At the DFT (r2SCAN) level, the Ti-Ag-Au compound Ti2AgAu (space group P2/m, no. 10) (2 + 2 superlattice) shows a theoretical density of 9.776 g cm⁻³, an average nearest-neighbour interatomic distance of 2.821 Å, a lattice parameter along the a axis of 4.980 Å, a b-axis length of 2.948 Å, a cell parameter along the c axis of 9.267 Å and an interaxial angle β in the conventional cell of 90.19 °.
According to DFT (r2SCAN), ordered Mo3Mg0.5Cd0.5 (space group P-4m2, no. 115) (2 + 2 superlattice) has a theoretical density of 9.217 g cm⁻³, an average nearest-neighbour interatomic distance of 2.561 Å, a lattice parameter along the a axis of 5.033 Å, a cell parameter along the c axis of 10.13 Å, a Mg–neighbour distance averaged over the 12 closest atoms of 2.805 Å and a Cd–neighbour distance averaged over the 12 closest atoms of 2.835 Å.
According to DFT (r2SCAN), MgCdScN (magnesium cadmium scandium nitride) (space group P2/m, no. 10) (3 + 3 superlattice) has a theoretical density of 4.512 g cm⁻³, an average nearest-neighbour interatomic distance of 2.424 Å, a lattice parameter along the a axis of 5.734 Å, a b-axis length of 9.991 Å, a cell parameter along the c axis of 7.798 Å and an interaxial angle β in the conventional cell of 104.7 °.
According to DFT (r2SCAN), TaMoC2 (tantalum molybdenum carbide) (space group P-6m2, no. 187) (3 + 3 superlattice) has a theoretical density of 11.41 g cm⁻³, an average nearest-neighbour interatomic distance of 2.213 Å, a lattice parameter along the a axis of 2.979 Å, a cell parameter along the c axis of 17.09 Å, a Mo–neighbour distance averaged over the 6 closest atoms of 2.208 Å and a Ta–neighbour distance averaged over the 6 closest atoms of 2.258 Å.
According to DFT (r2SCAN), Sr2Ag2Pd2ZnGe3 (space group P-4m2, no. 115) (1 + 1 superlattice) has a theoretical density of 7.149 g cm⁻³, an average nearest-neighbour interatomic distance of 2.703 Å, a lattice parameter along the a axis of 4.473 Å, a cell parameter along the c axis of 10.30 Å, a Pd–neighbour distance averaged over the 4 closest atoms of 2.511 Å and an Ag–neighbour distance averaged over the 4 closest atoms of 2.696 Å.
At the DFT (PBEsol) level, L12 FePt3 (space group Pm-3m) (remark: not the ground state) shows a theoretical density of 18.57 g cm⁻³, an average nearest-neighbour interatomic distance of 2.727 Å, a lattice parameter along the a axis of 3.856 Å and a Fe–neighbour distance averaged over the 12 closest atoms of 2.727 Å. Measurements on it find a density of 18.41 g/cm³ (isoferroplatinum, calculated from X-ray cell) and a = 3.858 Å (AuCu3 I type (L1_2)).
At the DFT (PBEsol) level, the Nb-W-Fe-Co compound NbWFe2Co8 (space group P-4m2, no. 115) (1 + 1 superlattice) shows a theoretical density of 10.44 g cm⁻³, an average nearest-neighbour interatomic distance of 2.398 Å, a lattice parameter along the a axis of 4.590 Å, a cell parameter along the c axis of 6.495 Å, a Nb–neighbour distance averaged over the 16 closest atoms of 2.739 Å and a W–neighbour distance averaged over the 16 closest atoms of 2.706 Å.
At the DFT (r2SCAN) level, the Pt-Au-In compound Pt2AuIn (space group I4/mmm, no. 139) shows a theoretical density of 17.26 g cm⁻³, an average nearest-neighbour interatomic distance of 2.848 Å, a lattice parameter along the a axis of 4.174 Å, a cell parameter along the c axis of 7.753 Å and an Au–neighbour distance averaged over the 12 closest atoms of 2.882 Å.
At the DFT (r2SCAN) level, ordered GaSb0.5As0.5 (space group P3m1, no. 156) (1 + 1 superlattice) shows a theoretical density of 5.409 g cm⁻³, an average nearest-neighbour interatomic distance of 2.513 Å, a lattice parameter along the a axis of 4.163 Å, a cell parameter along the c axis of 6.876 Å, an As–neighbour distance averaged over the 4 closest atoms of 2.510 Å and a Sb–neighbour distance averaged over the 4 closest atoms of 2.610 Å.
At the DFT (PBEsol) level, GdIr3C (space group Pm-3m) shows a theoretical density of 16.95 g cm⁻³, an average nearest-neighbour interatomic distance of 2.264 Å, a lattice parameter along the a axis of 4.181 Å and an Ir–neighbour distance averaged over the 2 closest atoms of 2.090 Å.
According to DFT (PBEsol), the W-Co-Ni compound W8CoNi (space group P4/n, no. 85) (2 + 2 superlattice) has a theoretical density of 17.78 g cm⁻³, an average nearest-neighbour interatomic distance of 2.657 Å, a lattice parameter along the a axis of 6.839 Å, a cell parameter along the c axis of 6.344 Å, a Ni–neighbour distance averaged over the 8 closest atoms of 2.674 Å and a Co–neighbour distance averaged over the 8 closest atoms of 2.669 Å.
At the DFT (PBEsol) level, the Hf-Cu compound HfCu3 (space group Pm-3m, no. 221) shows a theoretical density of 10.82 g cm⁻³, an average nearest-neighbour interatomic distance of 2.716 Å, a lattice parameter along the a axis of 3.841 Å and a Hf–neighbour distance averaged over the 12 closest atoms of 2.716 Å.
According to DFT (r2SCAN), Ca2AuO3 (calcium gold oxide) (space group C2/m, no. 12) has a theoretical density of 6.491 g cm⁻³, an average nearest-neighbour interatomic distance of 2.173 Å, a lattice parameter along the a axis of 10.31 Å, a b-axis length of 4.693 Å, a cell parameter along the c axis of 3.484 Å and an interaxial angle β in the conventional cell of 99.20 °.
At the DFT (r2SCAN) level, Zr4NiCo (space group I422) shows a theoretical density of 7.330 g cm⁻³, an average nearest-neighbour interatomic distance of 2.714 Å, a lattice parameter along the a axis of 6.383 Å, a cell parameter along the c axis of 5.366 Å and a Ni–neighbour distance averaged over the 10 closest atoms of 2.720 Å.
At the DFT (r2SCAN) level, LiTaO2 (lithium tantalum oxide) (space group P6_3/mmc, no. 194) shows a theoretical density of 9.612 g cm⁻³, an average nearest-neighbour interatomic distance of 2.114 Å, a lattice parameter along the a axis of 2.894 Å, a cell parameter along the c axis of 10.47 Å and a Ta–neighbour distance averaged over the 6 closest atoms of 2.141 Å.
At the DFT (r2SCAN) level, MgLa2CN (space group Cmme, no. 67) (2 + 2 superlattice) shows a theoretical density of 5.342 g cm⁻³, an average nearest-neighbour interatomic distance of 2.269 Å, a lattice parameter along the a axis of 5.484 Å, a b-axis length of 13.48 Å, a cell parameter along the c axis of 11.04 Å and a N–neighbour distance averaged over the 6 closest atoms of 2.591 Å.
According to r²SCAN+D3(BJ), ZrTiSe2S2 (space group P2/m) (2 + 2 superlattice) has a theoretical density of 4.486 g cm⁻³, an average nearest-neighbour interatomic distance of 2.501 Å, a lattice parameter along the a axis of 6.248 Å, a b-axis length of 3.609 Å, a cell parameter along the c axis of 11.86 Å and an interaxial angle β in the conventional cell of 90.10 °.
According to DFT (r2SCAN), BaCa2SnO (space group P4/mmm) has a theoretical density of 4.453 g cm⁻³, an average nearest-neighbour interatomic distance of 2.732 Å, a lattice parameter along the a axis of 4.998 Å, a cell parameter along the c axis of 5.259 Å and a Ca–neighbour distance averaged over the 2 closest atoms of 2.499 Å.
At the r²SCAN+D3(BJ) level, ZrTaNbMoS8 (space group Pm, no. 6) (2 + 2 superlattice) shows a theoretical density of 5.020 g cm⁻³, an average nearest-neighbour interatomic distance of 2.455 Å, a lattice parameter along the a axis of 5.814 Å, a b-axis length of 3.344 Å, a cell parameter along the c axis of 24.41 Å and an interaxial angle β in the conventional cell of 90.11 °.
According to hybrid DFT (HSE06), ordered Ba0.5Sr0.5S3 (space group C2, no. 5) (1 + 1 superlattice) has a theoretical density of 3.184 g cm⁻³, an average nearest-neighbour interatomic distance of 2.312 Å, a lattice parameter along the a axis of 8.202 Å, a b-axis length of 7.495 Å, a cell parameter along the c axis of 7.080 Å and an interaxial angle β in the conventional cell of 90.53 °.
According to DFT (PBEsol), Co2LiGe (cobalt lithium germanide) (space group Fm-3m, no. 225) has a theoretical density of 7.767 g cm⁻³, an average nearest-neighbour interatomic distance of 2.393 Å, a lattice parameter along the a axis of 5.527 Å and a Li–neighbour distance averaged over the 8 closest atoms of 2.393 Å. Experimentally, Co2LiGe (Fm-3m) has a = 5.673 Å (diffraction).
According to DFT (r2SCAN), the Hf-Zr-Pt-Rh compound Hf2Zr4Pt3Rh3 (space group Pmmn, no. 59) (2 + 2 superlattice) has a theoretical density of 12.13 g cm⁻³, an average nearest-neighbour interatomic distance of 2.731 Å, a lattice parameter along the a axis of 3.447 Å, a b-axis length of 15.02 Å, a cell parameter along the c axis of 8.542 Å and a Rh–neighbour distance averaged over the 11 closest atoms of 2.929 Å.
According to DFT (r2SCAN), Li2LaYCu4P4 (space group P-3m1, no. 164) (1 + 1 superlattice) has a theoretical density of 5.517 g cm⁻³, an average nearest-neighbour interatomic distance of 2.483 Å, a lattice parameter along the a axis of 4.002 Å, a cell parameter along the c axis of 13.45 Å, an Y–neighbour distance averaged over the 14 closest atoms of 3.069 Å and a La–neighbour distance averaged over the 14 closest atoms of 3.196 Å.
According to DFT (r2SCAN), K6OSeS (space group P3m1, no. 156) (1 + 1 superlattice) has a theoretical density of 2.415 g cm⁻³, an average nearest-neighbour interatomic distance of 2.729 Å, a lattice parameter along the a axis of 7.296 Å, a cell parameter along the c axis of 5.394 Å, a Se–neighbour distance averaged over the 12 closest atoms of 3.507 Å and a S–neighbour distance averaged over the 12 closest atoms of 3.490 Å.